Computed values

GaAl2AsSb2 [P3m1] (-0.75% biaxial strain in the (0001) plane) was studied in SevenNet-0 (machine-learned potential), where its lowest ω_opt(Γ) (< 0 if imaginary) equals 45.42 cm-1.
Within SevenNet-l3i5 (machine-learned potential), the Mn-Fe-Co-Ni compound MnFeCo3Ni3 [P-4m2] (-1% biaxial strain in the (001) plane) is found to have a volume per atom of 10.9 A^3/atom.
Ge2Si [I-4m2] was studied in GFN1-xTB (tight binding), where its theoretical direct band gap equals 0.405 eV.
Within DFT-PBE, AgBaTeF [P4/nmm] is found to have a theoretical VBM–CBM gap of 1.70 eV.
Within vdW-DF-C09, TaLi2SbO6 [R-3] is found to have a hole effective mass (harmonic mean over directions) of 2.109 m₀.
HVO2 [Cmcm] was studied in DFT-PBEsol, where its N(E) within ~0.2 eV of E_F equals 0.583 states/eV per atom, its spin polarization around the Fermi energy equals 98.90 % and its maximum atom-resolved spin moment equals 1.838 μ_B.
Within r2SCAN+rVV10, GeO [P4/nmm] is found to have a volume per atom of 13.6 A^3/atom.
Within GW (G0W0 from PBE), rhombohedral GeSe (-1% biaxial strain in the (0001) plane) (remark: doubtful: the step to a band edge, which was taken from another method's bands, may not hold here) is found to have a theoretical VBM–CBM gap of 0.17 eV. Experiment gives unstrained GeSe (Pnma) a band gap of 1.08 eV (powder, optical reflectance).
MoW3S6Te2 [Pm] (+1.5% biaxial strain in the (001) plane) was studied in PET-OMAD-S+D3(BJ) (machine-learned potential), where its volume per atom equals 18.7 A^3/atom.
Within PET-OMAD-S (machine-learned potential), NaLiLa2Se4 (sodium lithium lanthanum selenide) [P4/mmm] (remark: without LO-TO splitting) is found to have a top zone-centre optical mode of 170 cm-1.
Hf3Ru2CoAs3 [Amm2] (+0.75% biaxial strain in the (001) plane) was studied in DFT-PBE, where its theoretical VBM–CBM gap equals 0.00 eV.
Within DFT-PBEsol, InSe (indium selenide) [Pnnm] (started as P21/c) is found to have a volume per atom of 25.3 A^3/atom.
ScIn3O6 (scandium indium oxide) [R3] (on the lattice of In3GaO6) was studied in r2SCAN+rVV10, where its effective mass of electrons equals 0.30 m₀.
BaTiS3 (barium titanium sulfide) [P3m1] was studied in DFT-PBEsol, where its theoretical direct band gap equals 0.836 eV. When BaTiS3 (quasi-1D hexagonal, P63cm) is measured, the band gap is 0.35 eV (polarised infrared transmission).
the Co-Cu compound CoCu3 [R-3m] was studied in DFT-PBE, where its formation energy equals 0.08 eV atom⁻¹.
Ba3SrNb2O9 (barium strontium niobium oxide) [P-3m1] (+3% biaxial strain in the (0001) plane) was studied in DFT (LDA), where its hole effective mass (harmonic mean over directions) equals 1.582 m₀, its strain energy per atom equals 15.21 meV atom⁻¹ and its direction-averaged in-plane stress σ_ip (positive for tension) equals 5.435 GPa.
ZnHgSeTe [Pmm2] was studied in DFT-PBE, where its volume per atom equals 29.9 A^3/atom.
Within DFT (LDA), PbCdS2 [P-6m2] is found to have a volume per atom of 28.3 A^3/atom.
Mg2AsI [R3m] (+3% uniaxial strain along [11-20], other dimensions held) was studied in GW (G0W0 from PBEsol), where its theoretical VBM–CBM gap equals 1.46 eV.
Within DFT-PBE, a sheet of WMoTe4 (remark: doubtful) is found to have an effective mass of electrons of 0.51 m₀.
Within DFT-PBE, the Au-In compound AuIn [Cmmm] (at 4.5 GPa) is found to have a N(E) within ~0.2 eV of E_F of 0.262 states/eV per atom and a Fermi velocity averaged over the Fermi surface of 13.24 10⁵ m/s.
Within optB86b-vdW, the Fe-Rh-Ni compound FeRhNi2 [Pmm2] (on the lattice of FeCoNi2) is found to have a theoretical VBM–CBM gap of 0.00 eV.
A 2D sheet of SnSe (tin selenide) (on the lattice of GeSe) was studied in DFT (LDA), where its electron affinity equals 3.50 eV.
Within DFT-PBEsol, Cs2AgTaS4 [Fddd] (+3% uniaxial strain along [001]) is found to have a strain energy per atom of 1.343 meV atom⁻¹ and a σ_uniaxial (tensile > 0) of 0.511 GPa.